| formula | space group | case | method | remark | volume [Å³/atom] | experiment |
|---|---|---|---|---|---|---|
| Pb2TiNbO6 | P4/mmm | - | PBEsol | - | 12.6 | - |
| orthorhombic VHoBa₂Te₅ | Cmc2₁ | - | PBE | - | 36.1 | - |
| Hf2N | P42/mnm | -1% biaxial strain in the (001) plane | PET-OMat-S (machine-learned potential) | - | 15.3 | - |
| monoclinic In₂SrBaO₅ | Cc | ε_[100] = +1.5%, uniaxial | r2SCAN | - | 16.4 | - |
| trigonal ordered ZnS₀.₆₂₅Se₀.₃₇₅ | P3m1 | (0001)-plane biaxial strain: +1% | Stillinger-Weber (force field) | - | 21.2 | - |
| hexagonal CoTiSi | P6̄2m | ε_[0001] = +1.5%, uniaxial | PET-OMat-S (machine-learned potential) | - | 13.0 | - |
| rhombohedral GaY₃N₄ | R3̄m | - | SevenNet-0 (machine-learned potential) | - | 13.5 | - |
| monoclinic ordered Sn₀.₅Ge₀.₅Se₀.₅Te₀.₅ | Pm | at 0.5 gigapascals | rev-vdW-DF2 | - | 27.4 | - |
| orthorhombic Zr₂N₂S | Immm | - | PBEsol | - | 16.7 | Zr2N2S (P-3m1): volume 14.43 Å³/atom (diffraction) |
| CrTaS2Se2 | P3m1 | - | r²SCAN+rVV10 | - | 19.3 | - |
| CaGa2P2 | P63/mmc | +0.8% biaxial strain in the (0001) plane | PBE | - | 21.7 | - |
| HfSnO4 | I41/a | at 12 GPa | r2SCAN | - | 10.7 | - |
| γ-TiH | P4₂/mmc | - | PBE | - | 10.0 | - |
| hexagonal Laves phase Fe₂Sc | - | (101̄0)-plane biaxial strain: -1% | PBEsol | - | 13.1 | unstrained Fe2Sc (Fd-3m): volume 14.53 Å³/atom (diffraction) |
| tetragonal NbLi₄O₄ | I4/m | at 16 gigapascals | PET-OMAD-S (machine-learned potential) | - | 9.1 | - |
| Hf3Zr3Ti2O16 | C2 | -1% biaxial strain in the (010) plane | SevenNet-l3i5 (machine-learned potential) | - | 11.2 | - |
| rhombohedral NbAl₂SrO₆ | R32 | - | MACE-MPA-0 (machine-learned potential) | - | 10.5 | - |
| InB3P4 | P-43m | - | PBE | - | 15.0 | - |
| tetragonal NbYO₄ | I4̄m2 | - | PBEsol | - | 14.5 | NbYO4 (C2/c): volume 12.22 Å³/atom (diffraction) |
| Ba3ZrTi2O9 | P4mm | +1% uniaxial strain along [100] | MACE-MPA-0 (machine-learned potential) | - | 14.0 | - |
| half-Heusler CoTiSb | - | (111)-plane biaxial strain: +2.4% | PET-OMat-S (machine-learned potential) | - | 17.5 | - |
| Heusler ZrCu2Al | Fm-3m | - | MACE-MPA-0 (machine-learned potential) | - | 15.2 | - |
| BaZnF2Cl2 | R-3m | - | SevenNet-l3i5 (machine-learned potential) | - | 24.7 | - |
| monoclinic SnAgAl₃ | Cm | - | rSCAN | - | 18.7 | - |
| cubic Ga₂Au | Fm3̄m | - | MS2 | - | 18.7 | volume 18.57 Å³/atom (diffraction) |
| α-Li₃N | - | ε_[0001] = -0.5%, uniaxial | r2SCAN | - | 11.1 | unstrained Li3N (P6/mmm): volume 11.36 Å³/atom (diffraction) |
| monoclinic Ti₂N₂O | Cc | - | PBE | - | 10.6 | - |
| triclinic TiSi₂GeO₈ | P1̄ | at 8 gigapascals | r2SCAN | - | 8.6 | - |
| MgZnO2 | P3m1 | -2% biaxial strain in the (0001) plane | PET-MAD-S 1.6 (machine-learned potential) | - | 11.6 | - |
| Pb2Zn2SSe3 | Pm | - | PBEsol | - | 25.7 | - |
| monoclinic In₂GeSiO₇ | Cm | (001)-plane biaxial strain: +3.6% | SevenNet-l3i5 (machine-learned potential) | - | 13.3 | - |
| monoclinic CdPbSe₂ | Cm | - | LDA | doubtful | 24.8 | - |